Calculated properties

perovskite YGaO3 by HSE06 → calculated minimum direct energy gap 5.830 eV
epsilon-InSe (P-6m2) by PBEsol+D3 → calculated minimum direct energy gap 0.301 eV [measured: band gap 1.31 eV (4 K, near-band-edge photoluminescence peak)]
In4AlAs5 (I-4) by r²SCAN → calculated minimum direct energy gap 0.564 eV
Ba2CdP2 (Cmc21) by PBEsol → calculated minimum direct energy gap 0.684 eV